Computed values

HfO6SnSr2 (space group No. 225) was studied in DFT (PBE), where its mass density equals 6.736 g cm⁻³, its average nearest-neighbor distance equals 2.232 Å, its a-axis length equals 8.245 Å and its mean Sr-site bond distance (CN = 3) equals 2.915 Å.
GeIn2MgO6 (space group No. 187) was studied in DFT-LDA, where its mass density equals 6.095 g cm⁻³, its average nearest-neighbor distance equals 1.941 Å, its a-axis length equals 3.404 Å, its length of lattice vector c equals 11.47 Å and its mean Mg-site bond distance (CN = 5) equals 1.994 Å.
Within DFT (PBEsol), Mg4CdO5 (space group I4/mmm) is found to have a mass density of 4.653 g cm⁻³, an average nearest-neighbor distance of 2.089 Å, an a-axis length of 3.084 Å, a length of lattice vector c of 21.73 Å and a mean Cd-site bond distance (CN = 6) of 2.237 Å.
Co2MnNi3 (space group No. 12) was studied in DFT (PBEsol), where its mass density equals 9.000 g cm⁻³, its average nearest-neighbor distance equals 2.426 Å, its a-axis length equals 7.896 Å, its lattice constant b equals 3.479 Å, its length of lattice vector c equals 4.963 Å and its cell angle beta (conventional cell) equals 109.2 deg.
Within r2SCAN meta-GGA, SnSi3O8 (space group C2/m) (Cm order) is found to have a mass density of 5.191 g cm⁻³, an average nearest-neighbor distance of 1.800 Å, an a-axis length of 8.612 Å, a lattice constant b of 5.654 Å, a length of lattice vector c of 9.583 Å and a cell angle beta (conventional cell) of 114.8 deg.
Within rVV10, AlB2GaSb4 (space group No. 25) is found to have a mass density of 4.707 g cm⁻³, an average nearest-neighbor distance of 2.291 Å, an a-axis length of 4.079 Å, a lattice constant b of 7.110 Å, a length of lattice vector c of 7.365 Å and a mean first-shell distance ⟨R⟩ for the Sb site of 2.239 Å.
AgSScSe (space group No. 9) was studied in DFT (PBEsol), where its mass density equals 4.410 g cm⁻³, its average nearest-neighbor distance equals 2.479 Å, its a-axis length equals 8.170 Å, its lattice constant b equals 8.180 Å, its length of lattice vector c equals 7.202 Å and its cell angle beta (conventional cell) equals 124.3 deg.
rock-salt caesium chloride (space group No. 225) was studied in DFT (PBEsol), where its mass density equals 3.409 g cm⁻³, its average nearest-neighbor distance equals 3.448 Å, its a-axis length equals 6.897 Å and its mean Cs-site bond distance (CN = 6) equals 3.448 Å. Experimentally, it has a density of 3.23 g/cm³ (halite type, high-temperature phase) and a = 7.11 Å (β (B1, rock-salt), high-temperature phase, above 730 K).
Within DFT (PBEsol), BiNaSeTe (space group No. 156) is found to have a mass density of 5.164 g cm⁻³, an average nearest-neighbor distance of 2.874 Å, an a-axis length of 5.059 Å, a length of lattice vector c of 6.362 Å and a mean Bi-site bond distance (CN = 4) of 2.913 Å.
Within DFT (PBEsol), Ag2InMg (space group No. 225) is found to have a mass density of 8.046 g cm⁻³, an average nearest-neighbor distance of 2.876 Å, an a-axis length of 6.641 Å and a mean Mg-site bond distance (CN = 8) of 2.876 Å.
Within DFT (PBEsol), silicon(IV) oxide (SiO2) (space group No. 198) (uniaxially strained by -1.2% along [110]) is found to have a mass density of 2.195 g cm⁻³, an average nearest-neighbor distance of 1.615 Å, a shortest O–neighbor distance in the first coordination shell of 1.607 Å, a longest center-to-vertex distance in the O coordination polyhedron of 1.621 Å and a mean lateral strain ε_lat of -0.193 %. Experiment gives unstrained SiO2 (phase not stated) a density of 2.65 g/cm³ (crystalline).
MoN2Zr (space group No. 187) was studied in DFT (PBE), where its mass density equals 6.932 g cm⁻³, its average nearest-neighbor distance equals 2.107 Å, its a-axis length equals 3.650 Å, its length of lattice vector c equals 4.468 Å and its mean Zr-site bond distance (CN = 4) equals 2.139 Å.
Within DFT (PBE), MoCo4Ni3 (space group P-4m2) is found to have a mass density of 9.321 g cm⁻³, an average nearest-neighbor distance of 2.496 Å, an a-axis length of 3.572 Å, a length of lattice vector c of 7.089 Å and a mean Mo-site bond distance (CN = 12) of 2.540 Å.
Within DFT (PBE), gallium monophosphide (GaP) (space group No. 123) is found to have a mass density of 5.027 g cm⁻³, an average nearest-neighbor distance of 2.787 Å, an a-axis length of 3.163 Å, a length of lattice vector c of 3.325 Å and a mean P-site bond distance (CN = 12) of 2.912 Å. In experiments on GaP (zincblende, F-43m), the density is 4.13 g/cm³ (300 K).
Ag2AlInSe4 (space group No. 39) was studied in DFT (PBEsol), where its mass density equals 5.417 g cm⁻³, its average nearest-neighbor distance equals 2.462 Å, its a-axis length equals 8.440 Å, its lattice constant b equals 8.457 Å and its length of lattice vector c equals 11.57 Å.
Within DFT (PBE), delafossite copper scandium oxide (space group No. 166) is found to have a mass density of 4.452 g cm⁻³, an average nearest-neighbor distance of 1.918 Å, an a-axis length of 3.249 Å, a length of lattice vector c of 17.20 Å and a mean Sc-site bond distance (CN = 6) of 2.136 Å. In experiments on it, a = 3.216, c = 17.089 Å (diffraction).